Compound, Space group, System, expt., Functional, Remark, Cell volume per atom [Å³/atom]
Ge5Si7C4, Pm, at 20 GPa, -, PET-OMAD-S (machine-learned potential), -, 13.4
Ni2CuSn, Fm-3m, -, volume = 13.05 Å³/atom (diffraction), r²SCAN+SOC, -, 12.9
orthorhombic LuCoAl2, "Cmcm, No. 63", -, -, HSE, -, 16.8
tetragonal KFe2S2, "I4/mmm, No. 139", -, -, PET-OMat-S (machine-learned potential), -, 17.1
2H-zinc sulfide, -, +1.5% equibiaxial strain in (11-20), unstrained ZnS (P63mc): volume = 19.81 Å³/atom (diffraction), Stillinger-Weber (force field), -, 20.0
monoclinic Pb6STe5, "C2/m, No. 12", +2% equibiaxial strain in (010), -, GFN1-xTB (tight binding), -, 29.4
orthorhombic Pb3STe2, "Immm, No. 71", +1.5% equibiaxial strain in (010), -, r²SCAN, -, 33.0
rhombohedral ScPd2Ga4, "R-3m, No. 166", -, -, GGA-PBEsol, -, 16.4
monoclinic Ca2Pt2In, "C2/c, No. 15", -, -, r²SCAN, -, 22.6
monoclinic Co2PdPtFe8, "C2/m, No. 12", -, -, r²SCAN, -, 12.4
half-Heusler LuNiSb, "F-43m, No. 216", -, volume = 20.04 Å³/atom (diffraction), GGA-PBEsol, -, 19.7
triclinic C4H4N2O3, "P-1, No. 2", under 6 GPa pressure, "C4H4N2O3 (P-1) at ambient pressure: volume = 9.08 Å³/atom (150 K, diffraction)", rVV10, -, 7.5
tetragonal IrCoIn2, "P4/mmm, No. 123", -, -, GGA-PBEsol, -, 15.6
rhombohedral ordered Sn0.4Ge0.6Se, "R-3m, No. 166", -, -, GGA-PBEsol, -, 23.4
CO2-III, Cmce, -, "CO2 (Pa-3): volume = 14.82 Å³/atom (150 K, diffraction)", r²SCAN+D4, -, 14.0
Cd4HgS4Te, Imm2, -, -, Stillinger-Weber (force field), -, 26.5
tetragonal Ni2AuCuIn8, "P422, No. 89", -, -, HSE12+SOC, -, 19.7
tetragonal niobium arsenide, "I41md, No. 109", -, volume = 17.39 Å³/atom (diffraction), GGA-PBEsol, -, 17.2
monoclinic HfMnSe4, "C2/m, No. 12", -, -, optPBE-vdW, -, 24.3
trigonal Zr6Ge2N, "P-31m, No. 162", -, -, r²SCAN, -, 20.5
hexagonal Ti4MgSiC2, "P-6m2, No. 187", -, -, PET-OMAD-S (machine-learned potential), -, 13.8
monoclinic CdZrSi2O7, "C2, No. 5", -, -, GGA-PBEsol, -, 12.3
tetragonal ordered MnAl0.5In0.5, "P4/mmm, No. 123", -, -, HISS, doubtful, 18.6
cubic lithium gallium nitride, "Ia-3, No. 206", -3% equibiaxial strain in (110), unstrained Li3GaN2 (Ia-3): volume = 9.20 Å³/atom (diffraction), GGA-PBEsol, -, 8.7
c-titanium disulfide, -, +1% equibiaxial strain in (110), unstrained TiS2 (C2/m): volume = 39.12 Å³/atom (diffraction), GFN1-xTB (tight binding), -, 19.1
tetragonal CsRb2ReO4, "I-42m, No. 121", -, -, SevenNet-0 (machine-learned potential), -, 22.7
triclinic ordered LiBTe0.25S0.25Se1.5, "P1, No. 1", -, -, r²SCAN, -, 17.9
LuCuP2, P4/nmm, -, -, r²SCAN, -, 16.0
tetragonal MnFe2Pt2Pd, "P4/mmm, No. 123", -, -, r²SCAN, -, 14.2
trigonal ordered PtS1.6Se0.4, "P-3m1, No. 164", uniaxially strained by +2% along [1-100], -, rev-vdW-DF2, -, 18.6
MgV2O5, Cmcm, at 9 GPa, -, GGA-PBEsol, -, 11.7
trigonal Fe7Co2, "P-3m1, No. 164", -, -, SevenNet-l3i5 (machine-learned potential), -, 11.7